{"formula": "C₁₇Fe₅NiO₁₆", "sg": "P-1, no. 2", "experimental value": "volume = 15.32 Å³/atom (296 K, diffraction)", "xc": "r2SCAN+rVV10", "remark": "doubtful: the cell isn't fully relaxed", "volume [Å³ per atom]": 14.1}
{"formula": "AgAl4", "sg": "R-3m", "xc": "EAM (force field)", "volume [Å³ per atom]": 16.6}
{"formula": "BaCaPb", "sg": "Pnma, no. 62", "xc": "DFT-PBEsol", "volume [Å³ per atom]": 37.6}
{"formula": "CdH₁₂TeO₉", "sg": "R3, no. 146", "case": "P = 4.5 GPa", "xc": "PET-MAD-S 1.6 (machine-learned potential)", "volume [Å³ per atom]": 8.6}
{"formula": "Pd4CuIn5", "sg": "P3m1", "case": "-2% biaxial strain in the (0001) plane", "xc": "DFT-r2SCAN", "volume [Å³ per atom]": 18.4}
{"formula": "Be₄FeSn", "sg": "F-43m, no. 216", "xc": "AM05", "volume [Å³ per atom]": 9.8}
{"formula": "PdSe2", "sg": "Pa-3", "experimental value": "PdSe2 (Pbca): volume = 21.20 Å³/atom (diffraction)", "xc": "DFT-r2SCAN", "volume [Å³ per atom]": 20.2}
{"formula": "B1 MgO", "experimental value": "volume = 9.35 Å³/atom (300 K, diffraction)", "xc": "rev-vdW-DF2", "volume [Å³ per atom]": 9.4}
{"formula": "C₂₂H₁₀Cl₄N₂", "sg": "P-1, no. 2", "case": "P = 1 GPa", "experimental value": "C22H10Cl4N2 (P-1) at ambient pressure: volume = 12.57 Å³/atom (174 K, diffraction)", "xc": "PET-MAD-S 1.6+D3(BJ) (machine-learned potential)", "volume [Å³ per atom]": 11.6}
{"formula": "La₄Ni₆Au₂SiGe₇", "sg": "I-42m, no. 121", "case": "+2% isotropic strain within the (001) plane", "xc": "DFT-PBEsol", "volume [Å³ per atom]": 17.7}
{"formula": "Hf3PtS2Se6", "sg": "P2/m", "xc": "r2SCAN+D3(BJ)", "volume [Å³ per atom]": 23.6}
{"formula": "SC16 GaAs", "sg": "Pa-3", "case": "-3% uniaxial strain along [111]", "experimental value": "unstrained GaAs (F-43m): volume = 22.59 Å³/atom (diffraction)", "xc": "DFT-HSE06", "volume [Å³ per atom]": 20.7}
{"formula": "LaBiO₄", "sg": "C2/c, no. 15", "case": "+0.5% uniaxial strain parallel to [010]", "xc": "DFT-r2SCAN", "volume [Å³ per atom]": 14.9}
{"formula": "Tl₄MnSnF₁₂", "sg": "R-3m, no. 166", "case": "P = 6 GPa", "xc": "SevenNet-0 (machine-learned potential)", "volume [Å³ per atom]": 15.1}
{"formula": "C₂₀H₈F₂Mn₂O₈S₂", "sg": "P-1, no. 2", "xc": "rVV10", "volume [Å³ per atom]": 12.7}
{"formula": "stannite Cu₂ZnGeSe₄", "sg": "I-42m, no. 121", "case": "+2.25% isotropic strain within the (110) plane", "experimental value": "unstrained Cu2ZnGeSe4 (I-42m): volume = 21.73 Å³/atom (diffraction)", "xc": "DFT-PBEsol", "volume [Å³ per atom]": 22.0}
{"formula": "Hf₃ZrS₅Te₃", "sg": "P3m1, no. 156", "case": "+0.8% isotropic strain within the (0001) plane", "xc": "rev-vdW-DF2", "volume [Å³ per atom]": 25.2}
{"formula": "Sc₃UCo₆Ge₂", "sg": "P3m1, no. 156", "xc": "HISS", "volume [Å³ per atom]": 13.7}
{"formula": "CeLaCd₃Pb₃", "sg": "P-4m2, no. 115", "xc": "DFT-PBEsol", "volume [Å³ per atom]": 26.0}
{"formula": "MnFe2PdCo2", "sg": "P4mm", "xc": "MACE-MPA-0 (machine-learned potential)", "volume [Å³ per atom]": 12.7}
{"formula": "C₁₁H₂₄Cl₆Tl₂Te₂", "sg": "P-1, no. 2", "xc": "r2SCAN+D3(BJ)-ATM", "volume [Å³ per atom]": 13.7}
{"formula": "MnCr₂SnSe₆", "sg": "R3, no. 146", "xc": "MACE-MPA-0 (machine-learned potential)", "volume [Å³ per atom]": 22.3}
{"formula": "Sc3Hf2TaIr6", "sg": "Cmmm", "xc": "SevenNet-l3i5 (machine-learned potential)", "volume [Å³ per atom]": 17.3}
{"formula": "La₂NiCdO₆", "sg": "R-3, no. 148", "case": "57% unlike-species pairs, R-3 ordering", "xc": "DFT-PBEsol", "volume [Å³ per atom]": 12.4}
{"formula": "WPt₄Cu₃", "sg": "I4/mmm, no. 139", "xc": "DFT-r2SCAN", "volume [Å³ per atom]": 14.0}
{"formula": "FeIn₄", "sg": "Im-3m, no. 229", "xc": "DFT-PBEsol", "volume [Å³ per atom]": 22.5}
{"formula": "Sb₂O₃", "sg": "P2₁/m, no. 11", "case": "P = 4 GPa", "experimental value": "Sb2O3 (Fd-3m) at ambient pressure: volume = 17.10 Å³/atom (diffraction)", "xc": "r2SCAN+D3(BJ)", "volume [Å³ per atom]": 15.5}
{"formula": "Mg4ZnSe5", "sg": "R-3m", "xc": "DFT-PBEsol", "volume [Å³ per atom]": 19.8}
{"formula": "AgSc4AlSe8", "sg": "P-42m", "xc": "MACE-MPA-0+D3(BJ) (machine-learned potential)", "volume [Å³ per atom]": 27.3}
{"formula": "YTiTa₂O₈", "sg": "I-4, no. 82", "xc": "DFT-PBEsol", "volume [Å³ per atom]": 11.1}
{"formula": "RbIn₂TiCl₆", "sg": "R3, no. 146", "case": "-1.5% isotropic strain within the (0001) plane", "xc": "DFT-PBEsol", "volume [Å³ per atom]": 30.3}
{"formula": "In₂CuTiS₄", "sg": "Amm2, no. 38", "xc": "MACE-MPA-0 (machine-learned potential)", "volume [Å³ per atom]": 23.9}